{"formula": "NbNi", "sg": "P-6m2", "xc": "DFT (PBEsol)", "DOS near EF (about ±0.2 eV) [states/eV per atom]": 0.831, "mean Fermi velocity ⟨vF⟩ [10⁵ m/s]": 4.056}
{"formula": "half-Heusler MgPtSb", "sg": "F-43m", "xc": "DFT-LDA", "cell volume per atom [Å³ per atom]": 20.0}
{"formula": "TiSiC2", "sg": "P3m1", "case": "+3.6% biaxial strain in the (0001) plane", "xc": "DFT (PBE)", "energy difference ΔE with respect to the unstrained lattice [meV/atom]": 33.28, "average in-plane normal stress (+ tensile, − compressive) [GPa]": 11.83}
{"formula": "cubic perovskite SrZrO3", "xc": "DFT (PBEsol)", "remark": "doubtful", "harmonic average of the effective mass of holes over crystal directions [m₀]": 1.832}
{"formula": "alpha-Si3N4", "case": "-1.5% biaxial strain in the (11-20) plane, other dimensions held", "xc": "DFT (PBEsol)", "energy difference ΔE with respect to the unstrained lattice [meV/atom]": 8.557, "average in-plane normal stress (+ tensile, − compressive) [GPa]": -8.652}
{"formula": "CdMnSeTe", "sg": "R3m", "case": "-1% uniaxial strain along [0001]", "xc": "DFT (PBEsol)", "remark": "not the ground state", "magnetization M [Bohr magnetons per atom]": 1.25}
{"formula": "SiI3", "sg": "C2/m", "xc": "rev-vdW-DF2", "cell volume per atom [Å³ per atom]": 40.9, "experiment": "SiI3 (R-3): volume 40.90 Å³/atom (173 K, diffraction)"}
{"formula": "2H-SnS2", "sg": "P-3m1", "case": "+2% biaxial strain in the (0001) plane", "xc": "PBEsol+D3(BJ)", "cell volume per atom [Å³ per atom]": 21.4}
{"formula": "Li2PbSi", "sg": "P63/mmc", "case": "at 2 GPa", "xc": "DFT (PBE)", "remark": "doubtful", "DOS near EF (about ±0.2 eV) [states/eV per atom]": 0.344}
{"formula": "RuPtAgAl", "sg": "P42/mmc", "xc": "DFT (PBEsol)", "DOS near EF (about ±0.4 eV) [states/eV per atom]": 0.959, "energy relative to the F-43m ordering [meV/atom]": 6.794}
{"formula": "InI", "sg": "Fm-3m", "xc": "PET-OMAD-S (machine-learned potential)", "formation energy from the elements [eV/atom]": -0.51, "experiment": "InI (Cmcm): formation enthalpy -27.8 kcal/mol (298 K)"}
{"formula": "Zn4InFeO7", "sg": "P63/mmc", "xc": "DFT (r2SCAN)", "maximum local spin moment [Bohr magnetons]": 4.130}
{"formula": "Ag3Cu3Sn2", "sg": "Pmm2", "case": "+2% biaxial strain in the (001) plane, other dimensions held", "xc": "PET-OMAD-S (machine-learned potential)", "energy difference ΔE with respect to the unstrained lattice [meV/atom]": 7.964, "average in-plane normal stress (+ tensile, − compressive) [GPa]": 3.820}
{"formula": "MnFePtCo", "sg": "Pmmm", "xc": "DFT (PBE)", "computed bandgap energy [eV]": 0.00}
{"formula": "PbHgSe2", "sg": "R3m", "xc": "PBE+D3(BJ)", "remark": "without LO-TO splitting", "highest Γ-point phonon frequency [cm^-1]": 169}
{"formula": "CdNiO2", "sg": "R-3m", "case": "+2.4% biaxial strain in the (0001) plane", "xc": "DFT (PBE)", "maximum local spin moment [Bohr magnetons]": 1.508, "energy difference ΔE with respect to the unstrained lattice [meV/atom]": 7.912, "average in-plane normal stress (+ tensile, − compressive) [GPa]": 4.735}
{"formula": "R8 Si", "xc": "HSE03", "remark": "doubtful: the gap is so narrow that the bands may be crossed or inverted", "computed minimum direct energy gap [eV]": 1.062, "experiment": "Si (Fd-3m): smallest direct gap 3.5 eV (approximate value)"}
{"formula": "Na3BrI2", "sg": "P-3m1", "case": "+2% biaxial strain in the (0001) plane", "xc": "DFT (PBE)", "energy difference ΔE with respect to the unstrained lattice [meV/atom]": 1.773, "average in-plane normal stress (+ tensile, − compressive) [GPa]": 0.547}
{"formula": "CSi3O8", "sg": "Cmmm", "xc": "DFT (PBEsol)", "computed minimum direct energy gap [eV]": 1.918}
{"formula": "Sn2GePb", "sg": "Pmm2", "case": "+1.2% shear strain between [010] and [001]", "xc": "DFT (PBEsol)", "mean nearest-neighbour distance [angstrom]": 2.738, "shortest Sn–X distance (X in the first shell) [angstrom]": 2.696, "maximum first-shell Sn–neighbour separation r_max [angstrom]": 2.875}
{"formula": "Bi3SbTe6", "sg": "C2/m", "xc": "GFN1-xTB (tight binding)", "energy relative to the Pm ordering [meV/atom]": -5.461}
{"formula": "InGaAlN3", "sg": "P3m1", "xc": "PET-MAD-S 1.6 (machine-learned potential)", "remark": "without LO-TO splitting", "highest Γ-point phonon frequency [cm^-1]": 807}
{"formula": "BiScSTe2", "case": "sheet, +3% biaxial strain in its plane", "xc": "DFT (r2SCAN)", "energy difference ΔE with respect to the unstrained lattice [meV/atom]": 13.57, "avg. in-plane σ2D (tension > 0) [N/m]": 2.398}
{"formula": "perovskite KNiF3", "case": "+1.5% biaxial strain in the (001) plane, other dimensions held", "xc": "DFT (PBE)", "remark": "not the ground state", "maximum local spin moment [Bohr magnetons]": 1.681, "energy difference ΔE with respect to the unstrained lattice [meV/atom]": 3.125, "average in-plane normal stress (+ tensile, − compressive) [GPa]": 2.458, "experiment": "unstrained KNiF3 (cubic, Pm-3m): ordered moment 2.2 μB (for Ni, 4.2 K)"}
{"formula": "AlC2N", "sg": "P2221", "xc": "rSCAN", "remark": "doubtful: it includes the strain energy of another functional's geometry", "formation energy from the elements [eV/atom]": 0.34}
{"formula": "MgNi2O3", "sg": "P-3m1", "case": "-2% biaxial strain in the (0001) plane", "xc": "PET-OMat-S (machine-learned potential)", "remark": "without LO-TO splitting", "highest Γ-point phonon frequency [cm^-1]": 592}
{"formula": "CdCl2", "sg": "R-3m", "case": "+1.5% biaxial strain in the (0001) plane, other dimensions held", "xc": "DFT-LDA", "energy difference ΔE with respect to the unstrained lattice [meV/atom]": 2.759, "average in-plane normal stress (+ tensile, − compressive) [GPa]": 1.221}
{"formula": "Mo3S4Se2", "case": "2D sheet", "xc": "DFT (PBE)", "remark": "doubtful", "ionization energy [eV]": 5.46}
{"formula": "cubic perovskite CsCaF3", "sg": "Pm-3m", "case": "+1.12% shear strain between [110] and [001]", "xc": "DFT (PBEsol)", "mean nearest-neighbour distance [angstrom]": 2.433, "shortest F–X distance (X in the first shell) [angstrom]": 2.249, "maximum first-shell F–neighbour separation r_max [angstrom]": 2.249}
{"formula": "Rb2CdF2Cl2", "sg": "P4/mmm", "xc": "DFT-LDA", "remark": "doubtful: it includes the strain energy of another functional's geometry", "formation energy from the elements [eV/atom]": -2.22}
{"formula": "Y2ScAlN4", "sg": "R-3m", "case": "+1.5% biaxial strain in the (10-10) plane, other dimensions held", "xc": "hybrid DFT (HSE06)", "computed minimum direct energy gap [eV]": 2.390}
{"formula": "SiGe", "sg": "Cm", "case": "-0.8% uniaxial strain along [010]", "xc": "DFT (PBE)", "electron effective mass m* [m₀]": 0.27}